First-principles data

Formula & Space group & Case & measured & Theory & Remark & Calculated band gap [eV] \\
\hline
Mg3ZnO4 & P4/mmm & - & - & HSE06@PBE & - & 4.79 \\
InGaBi2 & R3m & -0.8% biaxial strain in the (0001) plane & - & LDA & - & 0.00 \\
tetragonal Hf1 O4 Si1 & No. 125 & - & Hf1 O4 Si1 (amorphous): band gap = 6.0 eV & HSEsol & - & 5.75 \\
monoclinic Pt₂PdNiSi₄ (platinum palladium nickel silicide) & No. 6 & at 12 GPa & - & AM05 & - & 0.00 \\
rhombohedral O8 Si3 Sn1 & No. 160 & - & - & HSE06@PBE & - & 5.16 \\
orthorhombic CaMgF₄ (calcium magnesium fluoride) & No. 65 & +3.6% uniaxial strain along [100] & - & GW (G₀W₀@PBE) & - & 10.46 \\
rutile GeO2 & P42/mnm & +1% biaxial strain in the (001) plane, other dimensions held & unstrained GeO2 (rutile, P42/mnm): band gap = 4.68 eV & HSE06 & - & 2.96 \\
tetragonal HfS₂ (hafnium sulfide) & No. 137 & - & HfS2 (P-3m1): band gap = 1.9 eV & rVV10 & - & 0.67 \\
rhombohedral intermetallic Co₃NiSn₄ & No. 146 & - & - & PBE & - & 0.00 \\
orthorhombic Pb₂ZrSnO₆ (lead zirconium tin oxide) & No. 25 & - & - & HSE06 & - & 3.42 \\
orthorhombic GaN (gallium nitride) & No. 42 & - & GaN (2H, P63mc): band gap = 3.39 eV (direct) & LDA & doubtful: it relaxed to a cell whose proportions differ from the given one's by over 8% & 1.01 \\
trigonal TiO₂ (titanium oxide) & No. 154 & - & TiO2 (TiO2(B)): band gap = 3.0 eV (n-type) & HSE03 & - & 4.71 \\
Pt2 S1 Se3 & - & 2D sheet & - & HSE06@PBE & - & 2.02 \\
trigonal In₂AlP₃ (indium aluminum phosphide) & No. 156 & - & - & LDA & - & 1.20 \\
Mn3Al & I4/mmm & +2% biaxial strain in the (001) plane & - & PBE & - & 0.00 \\
rhombohedral Cs₂Zn₃ZrF₁₂ (cesium zinc zirconium fluoride) & No. 166 & +3.6% biaxial strain in the (0001) plane & - & HSE06 & - & 6.05 \\
trigonal Al1 B1 N3 Y1 & No. 156 & - & - & vdW-DF-C09 & - & 1.62 \\
orthorhombic Ba₃P₄ (barium phosphide) & No. 43 & on the lattice of Sr3P4 & - & HSE06@PBE & - & 0.61 \\
monoclinic Hf₂TiNbN₄ (hafnium titanium niobium nitride) & No. 10 & - & - & r2SCAN & - & 0.00 \\
monoclinic Ge1 O6 Si2 & No. 5 & - & - & PBE & - & 4.56 \\
monoclinic HfTiO₄ (hafnium titanium oxide) & No. 14 & - & HfTiO4 (orthorhombic, Pbcn): optical gap = 3.42 eV (film, annealed, indirect allowed transition, XPS Hf:Ti 0.38:0.62, optical absorption) & PBEsol+U & - & 2.47 \\
ZrGeO4 & Cmmm & - & - & HSE06 & - & 3.12 \\
hexagonal WSnTe₄ (tungsten tin telluride) & No. 187 & - & - & rev-vdW-DF2 & - & 0.00 \\
orthorhombic Pb₂TiRuO₆ (lead titanium ruthenium oxide) & No. 25 & +1.6% biaxial strain in the (001) plane & - & PBE & - & 0.00 \\
cubic Sr₂TiSnO₆ (strontium titanium tin oxide) & No. 225 & - & - & WC & - & 3.12 \\
orthorhombic Ge3 O8 Si1 & No. 65 & +1% biaxial strain in the (001) plane & - & HSE06@PBE & - & 4.04 \\
monoclinic Co1 Ge1 Ni1 Si1 & No. 4 & - & - & PBE & - & 0.00 \\
tetragonal S1 Se1 Zn2 & No. 115 & -2.4% biaxial strain in the (001) plane, other dimensions held & - & HSE06@PBE & - & 2.92 \\
3R-CuInO₂ & - & -3% uniaxial strain along [0001] & - & r2SCAN & - & 0.85 \\
rhombohedral Al2 B2 Se7 Sr1 & No. 155 & - & - & rSCAN & - & 2.25 \\
WMoO6 & P4mm & -1.5% biaxial strain in the (001) plane & - & HSE06@PBE & - & 1.77 \\
monoclinic SnI₂ (tin iodide) & No. 12 & - & SnI2 (layered 2H-PbI2 type (1T) monolayer, P-3m1): band gap = 2.9 eV (monolayer, film, scanning tunnelling spectroscopy) & HSE06 & - & 2.31 \\